1T-HfSe2 [P-3m1], sheet, 5 layers; LDA; calculated VBM–CBM gap: 0.2 eV; vs measured: bulk HfSe2 (P-3m1): band gap = 1.24 eV (300 K, transmittance and thermoreflectance)
epsilon-GaTe; LDA (remark: doubtful: the gap is so narrow that the bands may be crossed or inverted); calculated VBM–CBM gap: 0.1 eV; vs measured: GaTe (C2/m): band gap = 1.69 eV (298 K)
BiGeSbTe4 [P2/m]; LDA; calculated VBM–CBM gap: 0.4 eV; vs measured: BiGeSbTe4 (trigonal, R-3m): band gap = 0.2 eV
FLi; GW (G0W0 from PBE); calculated VBM–CBM gap: 13.2 eV; vs measured: band gap = 14.2 eV (bulk)
CdO [Fm-3m]; r²SCAN (remark: doubtful: so small a gap may close between the k-points); calculated VBM–CBM gap: 0.1 eV; vs measured: optical gap = 2.5 eV
GeSi2N4 [P21/m]; HSE; calculated VBM–CBM gap: 5.3 eV
GeSb2Te4 [R3m], 2D sheet, 2L; r²SCAN+rVV10 (remark: doubtful: so small a gap may close between the k-points); calculated VBM–CBM gap: 0.0 eV
W2MoO9 [P-3m1]; GGA-PBEsol; calculated VBM–CBM gap: 0.3 eV
ε-InSe, 2D sheet, 2L; HSE06@PBE; calculated VBM–CBM gap: 1.6 eV; vs measured: InSe (P-6m2): optical gap = 2.84 eV (film, 1 layer, 300 K, photoluminescence)
MoTaW2 [Ama2]; GGA-PBEsol; calculated VBM–CBM gap: 0.0 eV
CSZr2 MAX phase(11-20) surface, film thickness 6.8 Å; revPBE; calculated VBM–CBM gap: 0.0 eV; vs measured: bulk CSZr2 (211 MAX phase, hexagonal, P63/mmc): band gap = 0 eV (metallic, no gap)
HfO4Zr [Pmmn]; HSE06@PBE; calculated VBM–CBM gap: 6.2 eV